Relaxed structures from a DFT study of Rh on Hf's site in HfO2 (Pca21)

They can include metastable forms and reference structures, such as a clean host or a free molecule. Learned potentials proposed many of the starting structures, and made any amorphous part.

A periodic cell (Hf31O64Rh, charge +5), relaxed in r2SCAN with forces of up to 0.61 eV/Å left:
96
Lattice="10.4923 0 0 5.2462 -10.0601 0 5.2462 0 -10.1175" pbc="T T T"
Hf 15.951 -8.871 -10.064
Hf 13.348 -6.184 -10.095
Hf 10.687 -3.943 -10.112
Hf 13.198 -1.309 -10.061
Hf 18.462 -6.168 -10.042
Hf 8.199 -1.333 -9.978
Rh 10.784 -8.701 -9.843
O 6.732 -0.082 -9.045
O 19.929 -9.736 -8.917
O 14.53 -4.843 -8.867
O 14.665 -9.932 -8.818
O 11.908 -5.25 -8.837
O 17.132 -5.171 -8.837
O 9.268 -4.802 -8.84
O 12.037 -0.139 -8.782
O 13.871 -7.236 -8.351
O 6.038 -2.775 -8.386
O 11.276 -2.824 -8.39
O 16.491 -7.825 -8.346
O 13.881 -2.162 -8.336
O 11.287 -7.842 -8.217
O 8.572 -7.154 -8.248
O 8.659 -2.178 -8.197
Hf 13.081 -8.911 -7.56
Hf 15.583 -6.179 -7.555
Hf 12.96 -3.865 -7.576
Hf 5.096 -1.176 -7.588
Hf 18.19 -8.805 -7.491
Hf 10.297 -6.121 -7.544
Hf 7.695 -3.855 -7.541
Hf 10.438 -1.194 -7.489
O 9.103 -9.872 -6.368
O 6.501 -0.187 -6.427
O 14.372 -9.878 -6.299
O 6.471 -5.203 -6.317
O 11.731 -5.211 -6.32
O 9.108 -4.819 -6.317
O 14.336 -4.845 -6.325
O 11.721 -0.154 -6.204
O 12.439 -7.909 -5.788
O 9.772 -7.206 -5.804
O 15.041 -7.224 -5.787
O 7.144 -2.853 -5.781
O 12.394 -2.811 -5.848
O 4.539 -2.156 -5.821
O 7.144 -7.871 -5.715
O 9.815 -2.168 -5.721
Hf 10.673 -8.895 -5.12
Hf 8.055 -6.18 -5.062
Hf 13.293 -6.211 -5.062
Hf 10.686 -3.878 -5.059
Hf 5.405 -3.836 -5.051
Hf 8.036 -1.173 -5.085
Hf 15.879 -8.883 -4.975
Hf 13.29 -1.168 -5.03
O 14.499 -9.908 -3.773
O 9.285 -9.847 -3.811
O 6.636 -5.247 -3.792
O 11.932 -5.245 -3.782
O 9.29 -4.851 -3.799
O 14.53 -4.848 -3.802
O 6.621 -0.212 -3.842
O 11.92 -0.237 -3.582
O 11.192 -7.866 -3.318
O 8.601 -7.178 -3.272
O 13.885 -7.239 -3.26
O 11.242 -2.92 -3.29
O 3.373 -2.227 -3.319
O 8.563 -2.239 -3.304
O 6.004 -7.881 -3.188
O 5.96 -2.885 -3.234
Hf 7.804 -8.839 -2.583
Hf 12.845 -8.844 -2.626
Hf 5.088 -6.172 -2.596
Hf 7.7 -3.91 -2.555
Hf 10.245 -1.355 -2.638
Hf 10.35 -6.17 -2.535
Hf 12.977 -3.883 -2.53
Hf 5.055 -1.206 -2.535
O 8.88 -10.011 -1.259
O 14.131 -9.925 -1.267
O 15.573 -9.755 -1.256
O 3.845 -4.971 -1.256
O 9.101 -4.854 -1.266
O 6.416 -0.178 -1.251
O 6.477 -5.37 -1.239
O 11.699 -5.175 -1.24
O 12.424 -7.828 -0.786
O 9.721 -7.3 -0.797
O 1.869 -2.731 -0.82
O 9.751 -2.15 -0.768
O 7.11 -8.035 -0.653
O 7.173 -2.95 -0.745
O 4.567 -2.272 -0.744
O 4.578 -7.294 -0.448
Hf 10.665 -3.824 -0.014

A periodic cell (Hf31O64Rh, charge +4, atomic moments summing to 1 μB), relaxed in r2SCAN with forces of up to 0.48 eV/Å left:
96
Lattice="10.4923 0 0 5.2462 -10.0601 0 5.2462 0 -10.1175" pbc="T T T"
Hf 15.948 -8.872 -10.073
Hf 13.335 -6.184 -10.111
Hf 18.465 -6.188 -10.05
Hf 10.692 -3.93 -10.111
Hf 13.214 -1.293 -10.052
Hf 8.192 -1.327 -9.982
Rh 10.789 -8.698 -9.839
O 6.713 -0.088 -9.035
O 19.891 -9.754 -8.902
O 14.529 -4.848 -8.866
O 14.648 -9.924 -8.821
O 11.906 -5.254 -8.84
O 17.136 -5.181 -8.839
O 9.266 -4.801 -8.844
O 12.008 -0.151 -8.785
O 13.853 -7.241 -8.351
O 6.032 -2.782 -8.382
O 11.268 -2.834 -8.373
O 16.486 -7.828 -8.347
O 13.876 -2.166 -8.326
O 11.278 -7.84 -8.21
O 8.582 -7.156 -8.247
O 8.652 -2.174 -8.201
Hf 13.078 -8.927 -7.555
Hf 15.58 -6.177 -7.555
Hf 12.959 -3.866 -7.573
Hf 5.096 -1.174 -7.599
Hf 18.202 -8.826 -7.509
Hf 10.289 -6.104 -7.537
Hf 7.688 -3.855 -7.545
Hf 10.436 -1.194 -7.495
O 9.106 -9.873 -6.36
O 6.502 -0.189 -6.423
O 14.375 -9.884 -6.303
O 6.467 -5.203 -6.319
O 11.731 -5.212 -6.318
O 9.101 -4.816 -6.315
O 14.334 -4.848 -6.323
O 11.726 -0.161 -6.209
O 12.444 -7.914 -5.785
O 9.788 -7.199 -5.8
O 15.042 -7.225 -5.792
O 7.149 -2.854 -5.781
O 12.402 -2.821 -5.835
O 4.543 -2.157 -5.816
O 7.16 -7.876 -5.732
O 9.819 -2.167 -5.722
Hf 10.672 -8.894 -5.113
Hf 8.052 -6.188 -5.06
Hf 13.301 -6.216 -5.056
Hf 10.689 -3.875 -5.058
Hf 8.038 -1.175 -5.082
Hf 15.897 -8.875 -4.977
Hf 5.407 -3.83 -5.045
Hf 13.296 -1.175 -5.029
O 14.505 -9.905 -3.781
O 9.286 -9.849 -3.808
O 6.648 -5.238 -3.795
O 11.935 -5.246 -3.782
O 14.54 -4.857 -3.797
O 9.295 -4.849 -3.797
O 6.626 -0.211 -3.84
O 11.922 -0.239 -3.584
O 11.193 -7.869 -3.313
O 8.604 -7.175 -3.274
O 11.24 -2.921 -3.284
O 3.373 -2.229 -3.311
O 8.566 -2.234 -3.305
O 6.001 -7.876 -3.214
O 13.881 -7.236 -3.247
O 5.961 -2.877 -3.233
Hf 7.788 -8.824 -2.581
Hf 12.848 -8.844 -2.62
Hf 5.105 -6.184 -2.584
Hf 10.246 -1.35 -2.633
Hf 10.35 -6.175 -2.537
Hf 7.696 -3.904 -2.546
Hf 12.982 -3.887 -2.53
Hf 5.05 -1.2 -2.534
O 8.876 -10.013 -1.267
O 14.136 -9.941 -1.276
O 15.584 -9.756 -1.26
O 6.479 -5.325 -1.25
O 3.841 -4.965 -1.252
O 9.099 -4.857 -1.268
O 6.415 -0.176 -1.254
O 11.697 -5.175 -1.242
O 12.417 -7.839 -0.778
O 9.716 -7.298 -0.793
O 1.874 -2.737 -0.816
O 9.756 -2.162 -0.769
O 7.115 -8.004 -0.674
O 7.174 -2.928 -0.738
O 4.567 -2.262 -0.734
O 4.593 -7.275 -0.495
Hf 10.663 -3.826 -0.009

A periodic cell (Hf31O64Rh, charge +4, atomic moments summing to 2.8 μB), relaxed in r2SCAN with forces of up to 0.85 eV/Å left:
96
Lattice="10.4923 0 0 5.2462 -10.0601 0 5.2462 0 -10.1175" pbc="T T T"
Hf 15.955 -8.884 -10.107
Hf 13.321 -6.13 -10.08
Hf 10.667 -3.91 -10.096
Hf 8.173 -1.259 -10.101
Hf 18.325 -6.169 -10.026
Hf 13.265 -1.248 -10.028
Rh 11.095 -9.073 -9.821
O 14.896 -0.013 -9.042
O 9.231 -4.831 -8.853
O 14.5 -4.804 -8.854
O 14.702 -9.896 -8.805
O 11.866 -5.244 -8.829
O 17.094 -5.142 -8.832
O 12.081 -0.066 -8.817
O 6.944 -0.169 -8.748
O 16.497 -7.754 -8.386
O 8.653 -7.263 -8.445
O 5.982 -2.807 -8.355
O 11.229 -2.823 -8.369
O 11.211 -7.927 -8.268
O 13.821 -7.177 -8.311
O 8.636 -2.176 -8.301
O 13.833 -2.162 -8.289
Hf 15.543 -6.152 -7.561
Hf 10.276 -6.146 -7.574
Hf 7.7 -3.817 -7.569
Hf 12.921 -3.848 -7.567
Hf 18.141 -8.757 -7.477
Hf 5.138 -1.231 -7.49
Hf 10.38 -1.194 -7.508
Hf 13.1 -8.827 -7.433
O 9.062 -9.867 -6.418
O 6.452 -5.189 -6.317
O 11.683 -5.205 -6.313
O 9.077 -4.83 -6.327
O 14.314 -4.812 -6.313
O 6.464 -0.148 -6.322
O 11.679 -0.127 -6.265
O 14.34 -9.89 -6.242
O 9.695 -7.222 -5.865
O 12.37 -7.853 -5.753
O 14.978 -7.225 -5.821
O 7.118 -2.808 -5.816
O 12.362 -2.814 -5.82
O 9.761 -2.182 -5.751
O 7.088 -7.828 -5.747
O 4.509 -2.147 -5.745
Hf 10.604 -8.88 -5.111
Hf 13.259 -6.161 -5.055
Hf 5.409 -3.825 -5.059
Hf 13.255 -1.161 -5.057
Hf 15.862 -8.865 -4.982
Hf 8.031 -6.165 -5.038
Hf 10.66 -3.856 -5.041
Hf 8.023 -1.181 -5.018
O 9.237 -9.843 -3.826
O 6.626 -5.2 -3.798
O 11.91 -5.199 -3.767
O 9.265 -4.836 -3.79
O 14.518 -4.793 -3.795
O 6.587 -0.176 -3.823
O 14.49 -9.884 -3.721
O 11.893 -0.185 -3.735
O 11.127 -7.831 -3.334
O 13.864 -7.2 -3.303
O 5.971 -2.844 -3.256
O 3.317 -2.17 -3.257
O 5.962 -7.88 -3.196
O 8.532 -7.185 -3.235
O 11.225 -2.856 -3.248
O 8.584 -2.174 -3.232
Hf 12.795 -8.79 -2.656
Hf 5.103 -6.136 -2.667
Hf 5.065 -1.17 -2.562
Hf 10.353 -1.216 -2.565
Hf 7.722 -8.889 -2.537
Hf 10.29 -6.173 -2.507
Hf 12.955 -3.865 -2.5
Hf 7.69 -3.837 -2.518
O 9.087 -9.898 -1.252
O 14.269 -9.495 -1.259
O 6.424 -5.314 -1.251
O 9.062 -4.806 -1.256
O 6.506 -0.2 -1.267
O 3.819 -5.171 -1.245
O 11.627 -5.155 -1.238
O 1.179 -0.203 -1.166
O 12.34 -7.779 -0.854
O 14.959 -8.332 -0.822
O 4.542 -2.284 -0.8
O 9.744 -2.072 -0.779
O 9.703 -7.236 -0.737
O 1.926 -2.858 -0.719
O 7.175 -2.914 -0.685
O 7.136 -7.925 -0.607
Hf 10.622 -3.78 -0.009

A periodic cell (Hf31O64Rh, charge -5), relaxed in r2SCAN with forces of up to 0.20 eV/Å left:
96
Lattice="10.4923 0 0 5.2462 -10.0601 0 5.2462 0 -10.1175" pbc="T T T"
Hf 15.883 -3.889 -10.091
Hf 10.617 -3.785 -10.08
Hf 13.309 -1.12 -10.106
Hf 13.156 -6.325 -9.94
Rh 11.337 -7.96 -9.603
O 14.485 -9.891 -8.903
O 9.283 -4.856 -8.859
O 11.83 -0.203 -8.901
O 19.641 -9.933 -8.824
O 17.144 -5.241 -8.841
O 11.928 -5.066 -8.804
O 14.535 -4.87 -8.821
O 6.683 -0.45 -8.727
O 16.426 -7.919 -8.297
O 8.54 -7.169 -8.264
O 11.223 -2.815 -8.265
O 8.62 -2.244 -8.331
O 13.852 -2.225 -8.312
O 5.922 -2.931 -8.25
O 13.843 -7.151 -8.089
Hf 18.235 -8.931 -7.66
Hf 12.846 -8.908 -7.628
O 10.949 -8.198 -7.595
Hf 10.363 -6.267 -7.593
Hf 15.599 -6.207 -7.568
Hf 7.698 -3.869 -7.594
Hf 10.288 -1.165 -7.626
Hf 5.085 -1.118 -7.641
Hf 12.982 -3.845 -7.549
O 14.356 -9.898 -6.377
O 11.756 -0.236 -6.404
O 9.104 -9.876 -6.316
O 11.737 -5.257 -6.298
O 6.48 -5.235 -6.294
O 9.103 -4.834 -6.329
O 14.37 -4.822 -6.287
O 6.492 -0.27 -6.247
O 7.216 -7.915 -5.831
O 15.095 -7.184 -5.761
O 7.2 -2.884 -5.766
O 4.553 -2.195 -5.769
O 9.816 -2.183 -5.781
O 9.821 -7.114 -5.659
O 12.43 -2.882 -5.733
O 12.52 -7.949 -5.607
Hf 15.925 -8.926 -5.163
Hf 10.709 -8.852 -5.114
Hf 8.059 -6.22 -5.054
Hf 8.063 -1.174 -5.051
Hf 13.325 -1.18 -5.075
Hf 13.352 -6.214 -5.019
Hf 5.444 -3.866 -5.019
Hf 10.676 -3.878 -5.041
O 14.567 -9.885 -3.859
O 11.902 -0.198 -3.899
O 9.316 -9.892 -3.838
O 6.748 -5.183 -3.767
O 11.947 -5.211 -3.777
O 9.326 -4.862 -3.783
O 14.599 -4.87 -3.753
O 6.694 -0.171 -3.768
O 5.933 -7.902 -3.465
O 8.609 -7.245 -3.317
O 13.837 -7.203 -3.255
O 5.95 -2.808 -3.262
O 8.584 -2.213 -3.283
O 11.175 -7.885 -3.213
O 11.186 -2.861 -3.226
O 3.319 -2.175 -3.245
Hf 7.619 -8.9 -2.591
Hf 12.953 -8.859 -2.513
Hf 10.261 -6.226 -2.487
Hf 12.947 -3.861 -2.499
Hf 7.697 -3.845 -2.463
Hf 5.074 -1.137 -2.536
Hf 10.324 -1.133 -2.48
Hf 5.171 -6.343 -2.403
O 14.163 -10.051 -1.419
O 1.342 -0.297 -1.392
O 9.056 -9.779 -1.299
O 6.993 -7.484 -1.296
O 11.675 -5.242 -1.257
O 9.054 -4.829 -1.255
O 6.375 -0.15 -1.273
O 6.343 -5.041 -1.246
O 3.79 -4.776 -1.229
O 4.349 -7.218 -0.849
O 12.338 -7.888 -0.705
O 9.705 -7.203 -0.662
O 1.903 -2.894 -0.674
O 7.134 -2.779 -0.717
O 9.799 -2.199 -0.701
O 4.506 -2.111 -0.734
Hf 10.614 -8.892 -0.015
Hf 13.33 -6.224 -0.007
Hf 2.702 -1.103 -0.042

A periodic cell (Hf31O64Rh, charge -4, atomic moments summing to 1 μB), relaxed in r2SCAN with forces of up to 0.18 eV/Å left:
96
Lattice="10.4923 0 0 5.2462 -10.0601 0 5.2462 0 -10.1175" pbc="T T T"
Hf 15.887 -3.881 -10.091
Hf 10.618 -3.794 -10.091
Hf 13.31 -1.122 -10.107
Hf 13.155 -6.29 -10.01
Rh 11.183 -7.963 -9.659
O 14.495 -9.873 -8.883
O 9.27 -4.834 -8.858
O 11.835 -0.206 -8.898
O 19.652 -9.921 -8.822
O 17.141 -5.234 -8.839
O 11.916 -5.108 -8.797
O 14.527 -4.872 -8.828
O 6.701 -0.324 -8.743
O 16.422 -7.914 -8.3
O 8.543 -7.168 -8.261
O 5.938 -2.89 -8.276
O 11.217 -2.833 -8.275
O 8.602 -2.216 -8.317
O 13.85 -2.22 -8.308
O 13.791 -7.189 -8.176
Hf 18.228 -8.928 -7.657
O 11.057 -8.124 -7.619
Hf 10.341 -6.237 -7.571
Hf 15.577 -6.213 -7.58
Hf 7.694 -3.864 -7.592
Hf 12.976 -3.85 -7.554
Hf 10.3 -1.179 -7.626
Hf 5.087 -1.102 -7.648
Hf 12.919 -8.945 -7.549
O 14.355 -9.916 -6.355
O 11.752 -0.233 -6.4
O 9.113 -9.866 -6.318
O 11.731 -5.254 -6.285
O 6.458 -5.238 -6.304
O 9.092 -4.843 -6.327
O 14.352 -4.84 -6.296
O 6.494 -0.274 -6.248
O 7.208 -7.916 -5.829
O 15.064 -7.209 -5.793
O 7.197 -2.895 -5.761
O 4.555 -2.193 -5.784
O 9.814 -2.189 -5.783
O 9.816 -7.13 -5.664
O 12.428 -2.882 -5.74
O 12.532 -7.976 -5.575
Hf 10.703 -8.86 -5.092
Hf 15.933 -8.926 -5.149
Hf 13.329 -1.185 -5.081
Hf 8.052 -6.228 -5.05
Hf 13.338 -6.216 -5.007
Hf 5.435 -3.864 -5.031
Hf 10.675 -3.873 -5.028
Hf 8.06 -1.197 -5.031
O 14.563 -9.882 -3.851
O 11.903 -0.202 -3.899
O 9.31 -9.897 -3.827
O 6.732 -5.195 -3.765
O 11.942 -5.214 -3.769
O 9.318 -4.86 -3.78
O 14.595 -4.878 -3.769
O 6.685 -0.188 -3.766
O 5.94 -7.897 -3.459
O 8.609 -7.245 -3.313
O 5.947 -2.821 -3.26
O 3.325 -2.182 -3.254
O 8.586 -2.213 -3.276
O 11.176 -7.893 -3.207
O 13.84 -7.197 -3.225
O 11.186 -2.859 -3.224
Hf 7.636 -8.919 -2.597
Hf 12.954 -8.877 -2.52
Hf 10.266 -6.229 -2.491
Hf 12.939 -3.854 -2.497
Hf 7.695 -3.844 -2.473
Hf 5.078 -1.146 -2.529
Hf 10.327 -1.128 -2.472
Hf 5.167 -6.316 -2.447
O 14.174 -10.043 -1.408
O 1.354 -0.303 -1.39
O 9.061 -9.787 -1.284
O 7.03 -7.528 -1.267
O 11.67 -5.236 -1.252
O 9.037 -4.844 -1.252
O 6.384 -0.151 -1.272
O 6.361 -5.066 -1.241
O 3.794 -4.776 -1.243
O 4.419 -7.167 -0.819
O 12.368 -7.886 -0.702
O 9.715 -7.2 -0.661
O 1.908 -2.891 -0.674
O 7.133 -2.787 -0.718
O 9.796 -2.201 -0.703
O 4.506 -2.116 -0.726
Hf 10.628 -8.888 -0.016
Hf 13.324 -6.211 -0.007
Hf 2.711 -1.107 -0.035

A periodic cell (Hf31O64Rh, charge +5), relaxed in r2SCAN with forces of up to 0.53 eV/Å left:
96
Lattice="10.4923 0 0 5.2462 -10.0601 0 5.2462 0 -10.1175" pbc="T T T"
Hf 15.955 -8.879 -10.1
Hf 13.317 -6.155 -10.094
Hf 10.663 -3.928 -10.103
Hf 8.186 -1.27 -10.088
Hf 18.33 -6.18 -10.034
Hf 13.216 -1.286 -10.005
Rh 11.108 -9.086 -9.833
O 14.962 -0.059 -9.114
O 9.231 -4.839 -8.852
O 14.494 -4.808 -8.861
O 14.731 -9.902 -8.786
O 11.861 -5.244 -8.832
O 17.094 -5.142 -8.841
O 12.112 -0.04 -8.807
O 6.987 -0.126 -8.742
O 8.659 -7.284 -8.452
O 16.493 -7.741 -8.381
O 5.993 -2.802 -8.371
O 11.253 -2.8 -8.401
O 11.235 -7.904 -8.313
O 13.823 -7.174 -8.322
O 8.651 -2.19 -8.297
O 13.846 -2.17 -8.282
Hf 10.279 -6.145 -7.581
Hf 15.538 -6.141 -7.559
Hf 12.919 -3.855 -7.571
Hf 7.7 -3.821 -7.57
Hf 5.144 -1.26 -7.462
Hf 10.385 -1.206 -7.491
Hf 13.117 -8.815 -7.422
Hf 18.12 -8.733 -7.446
O 9.066 -9.87 -6.465
O 6.454 -5.189 -6.319
O 11.683 -5.201 -6.317
O 9.08 -4.826 -6.329
O 14.314 -4.809 -6.312
O 6.461 -0.142 -6.329
O 11.67 -0.115 -6.253
O 14.336 -9.892 -6.215
O 9.675 -7.233 -5.889
O 12.35 -7.838 -5.768
O 14.962 -7.233 -5.831
O 7.099 -2.796 -5.832
O 12.347 -2.802 -5.836
O 7.066 -7.825 -5.709
O 9.75 -2.186 -5.741
O 4.499 -2.147 -5.736
Hf 10.599 -8.875 -5.124
Hf 13.252 -6.161 -5.054
Hf 5.403 -3.832 -5.055
Hf 13.242 -1.157 -5.055
Hf 15.844 -8.862 -4.959
Hf 8.032 -6.159 -5.043
Hf 10.656 -3.86 -5.041
Hf 8.01 -1.19 -5.01
O 9.229 -9.838 -3.843
O 6.613 -5.209 -3.801
O 11.905 -5.196 -3.768
O 9.256 -4.838 -3.792
O 14.51 -4.79 -3.793
O 6.576 -0.177 -3.825
O 14.478 -9.884 -3.692
O 11.884 -0.184 -3.72
O 11.126 -7.827 -3.348
O 13.862 -7.206 -3.308
O 11.222 -2.858 -3.252
O 5.976 -2.846 -3.262
O 3.317 -2.167 -3.266
O 5.955 -7.885 -3.155
O 8.539 -7.183 -3.245
O 8.584 -2.183 -3.225
Hf 5.093 -6.133 -2.656
Hf 12.778 -8.786 -2.649
Hf 5.062 -1.173 -2.567
Hf 10.346 -1.222 -2.576
Hf 7.738 -8.873 -2.536
Hf 10.297 -6.169 -2.506
Hf 7.688 -3.853 -2.522
Hf 12.955 -3.859 -2.502
O 9.085 -9.914 -1.253
O 14.309 -9.401 -1.259
O 6.43 -5.333 -1.251
O 9.072 -4.8 -1.255
O 6.512 -0.208 -1.259
O 3.822 -5.166 -1.243
O 11.637 -5.152 -1.239
O 1.158 -0.22 -1.135
O 12.324 -7.777 -0.861
O 14.958 -8.285 -0.759
O 4.539 -2.296 -0.805
O 9.728 -2.037 -0.767
O 9.716 -7.23 -0.743
O 7.172 -2.936 -0.693
O 1.914 -2.841 -0.73
O 7.195 -7.979 -0.609
Hf 10.626 -3.792 -0.008

A periodic cell (Hf31O64Rh, charge +3, atomic moments summing to 1.9 μB), relaxed in r2SCAN with forces of up to 0.26 eV/Å left:
96
Lattice="10.4923 0 0 5.2462 -10.0601 0 5.2462 0 -10.1175" pbc="T T T"
Hf 15.945 -8.866 -10.099
Hf 13.23 -6.248 -10.088
Hf 10.658 -3.873 -10.097
Hf 15.753 -3.882 -10.074
Hf 18.446 -6.154 -10.044
Hf 8.218 -1.118 -9.972
Rh 10.568 -8.758 -9.931
O 6.593 -0.096 -8.976
O 19.757 -9.771 -8.858
O 14.579 -9.863 -8.806
O 11.849 -5.236 -8.836
O 17.082 -5.178 -8.842
O 14.447 -4.871 -8.846
O 9.218 -4.79 -8.845
O 11.937 -0.161 -8.806
O 5.943 -2.812 -8.361
O 11.177 -7.871 -8.325
O 16.432 -7.841 -8.326
O 13.773 -7.226 -8.312
O 8.538 -7.145 -8.261
O 11.174 -2.852 -8.306
O 13.821 -2.147 -8.349
O 8.568 -2.134 -8.227
Hf 12.965 -8.904 -7.556
Hf 10.253 -6.124 -7.55
Hf 7.642 -3.829 -7.553
Hf 12.905 -3.837 -7.573
Hf 5.047 -1.166 -7.578
Hf 18.154 -8.826 -7.522
Hf 15.529 -6.197 -7.55
Hf 10.372 -1.175 -7.494
O 6.439 -0.176 -6.37
O 9.05 -9.868 -6.327
O 14.307 -9.868 -6.3
O 6.419 -5.195 -6.316
O 11.677 -5.196 -6.316
O 9.048 -4.817 -6.317
O 14.286 -4.838 -6.321
O 11.679 -0.152 -6.23
O 12.368 -7.877 -5.822
O 9.757 -7.191 -5.783
O 15 -7.211 -5.781
O 7.121 -2.841 -5.778
O 12.377 -2.82 -5.807
O 4.506 -2.158 -5.808
O 7.125 -7.856 -5.739
O 9.772 -2.157 -5.733
Hf 10.645 -8.874 -5.057
Hf 8.017 -6.17 -5.054
Hf 13.262 -6.215 -5.074
Hf 8.009 -1.163 -5.062
Hf 15.882 -8.86 -4.985
Hf 10.639 -3.851 -5.049
Hf 5.386 -3.822 -5.048
Hf 13.266 -1.167 -5.021
O 9.271 -9.866 -3.786
O 14.488 -9.885 -3.777
O 11.899 -5.257 -3.792
O 6.634 -5.213 -3.777
O 9.274 -4.847 -3.774
O 14.509 -4.849 -3.804
O 6.637 -0.182 -3.804
O 11.891 -0.158 -3.64
O 8.588 -7.189 -3.26
O 13.849 -7.218 -3.251
O 11.216 -2.897 -3.292
O 3.365 -2.217 -3.296
O 8.557 -2.2 -3.263
O 5.978 -7.853 -3.222
O 11.21 -7.881 -3.245
O 5.945 -2.858 -3.233
Hf 7.765 -8.817 -2.559
Hf 5.075 -6.184 -2.566
Hf 12.957 -3.908 -2.618
Hf 10.25 -1.262 -2.568
Hf 12.95 -8.877 -2.535
Hf 10.324 -6.188 -2.513
Hf 7.673 -3.866 -2.506
Hf 5.067 -1.175 -2.526
O 3.78 -4.895 -1.256
O 1.531 -1.314 -1.31
O 6.512 -0.185 -1.254
O 9.09 -9.846 -1.237
O 14.539 -9.841 -1.241
O 6.417 -5.291 -1.232
O 11.656 -5.101 -1.237
O 9.012 -4.895 -1.239
O 12.299 -2.707 -0.828
O 9.687 -2.24 -0.775
O 7.024 -8.08 -0.695
O 12.418 -7.842 -0.74
O 9.711 -7.237 -0.73
O 7.122 -2.869 -0.705
O 4.507 -2.198 -0.722
O 4.528 -7.246 -0.605
Hf 8.034 -1.17 -0.005

A periodic cell (Hf31O64Rh, charge -4, atomic moments summing to 1 μB), relaxed in r2SCAN with forces of up to 0.19 eV/Å left:
96
Lattice="10.4923 0 0 5.2462 -10.0601 0 5.2462 0 -10.1175" pbc="T T T"
Hf 13.274 -1.171 -10.103
Hf 18.721 -6.33 -10.05
Rh 10.483 -7.807 -9.77
O 14.481 -9.897 -8.866
O 17.155 -5.282 -8.898
O 11.927 -5.147 -8.859
O 14.531 -4.879 -8.876
O 11.812 -0.248 -8.87
O 19.612 -9.922 -8.811
O 9.24 -4.777 -8.843
O 6.682 -0.3 -8.766
O 16.391 -7.959 -8.268
O 13.767 -7.24 -8.341
O 5.935 -2.899 -8.297
O 11.199 -2.858 -8.311
O 8.578 -2.201 -8.289
O 13.847 -2.227 -8.324
O 8.471 -7.159 -8.101
O 11.181 -7.968 -7.838
Hf 5.076 -1.1 -7.66
Hf 12.908 -8.956 -7.582
Hf 18.176 -8.965 -7.61
Hf 10.303 -6.197 -7.575
Hf 15.574 -6.225 -7.642
Hf 7.676 -3.879 -7.62
Hf 12.959 -3.846 -7.595
Hf 10.286 -1.201 -7.61
O 6.447 -5.232 -6.363
O 14.349 -4.83 -6.37
O 11.716 -0.219 -6.362
O 9.102 -9.858 -6.3
O 14.329 -9.897 -6.33
O 11.705 -5.207 -6.343
O 9.07 -4.837 -6.315
O 6.455 -0.238 -6.261
O 15.052 -7.201 -5.858
O 7.185 -7.926 -5.78
O 7.184 -2.866 -5.78
O 12.424 -2.861 -5.77
O 4.544 -2.176 -5.807
O 9.81 -2.177 -5.775
O 12.475 -7.946 -5.692
O 9.838 -7.155 -5.65
Hf 15.916 -8.898 -5.099
Hf 8.056 -6.252 -5.065
Hf 13.282 -6.195 -5.139
Hf 5.44 -3.837 -5.101
Hf 10.724 -8.877 -5.023
Hf 10.666 -3.856 -5.04
Hf 8.048 -1.166 -5.015
Hf 13.322 -1.179 -5.046
O 11.923 -0.167 -3.867
O 9.332 -9.904 -3.792
O 14.601 -9.881 -3.813
O 6.695 -5.187 -3.846
O 11.929 -5.211 -3.832
O 9.3 -4.856 -3.791
O 14.542 -4.82 -3.838
O 6.732 -0.158 -3.741
O 13.804 -7.195 -3.483
O 5.978 -7.849 -3.377
O 8.579 -7.233 -3.265
O 5.953 -2.834 -3.284
O 8.598 -2.235 -3.299
O 11.223 -7.891 -3.169
O 11.208 -2.865 -3.24
O 3.329 -2.186 -3.246
Hf 5.037 -6.22 -2.624
Hf 7.632 -8.916 -2.507
Hf 10.295 -6.226 -2.523
Hf 7.696 -3.865 -2.54
Hf 12.932 -3.874 -2.51
Hf 5.104 -1.152 -2.51
Hf 10.329 -1.152 -2.462
Hf 13.064 -8.759 -2.4
O 1.361 -0.382 -1.383
O 8.912 -0.066 -1.391
O 9.084 -9.844 -1.265
O 14.639 -7.469 -1.327
O 6.396 -5.204 -1.322
O 11.657 -5.209 -1.331
O 3.854 -4.882 -1.269
O 9.016 -4.874 -1.276
O 6.394 -0.161 -1.241
O 7.159 -7.824 -0.878
O 7.128 -2.858 -0.752
O 9.77 -7.192 -0.706
O 1.947 -2.936 -0.672
O 9.791 -2.251 -0.71
O 4.519 -2.178 -0.727
O 12.347 -7.913 -0.584
Hf 10.603 -8.904 0.001
Hf 7.951 -6.248 -0.011
Hf 5.394 -3.871 -0.015
Hf 10.668 -3.916 -0.002
Hf 2.716 -1.143 -0.021
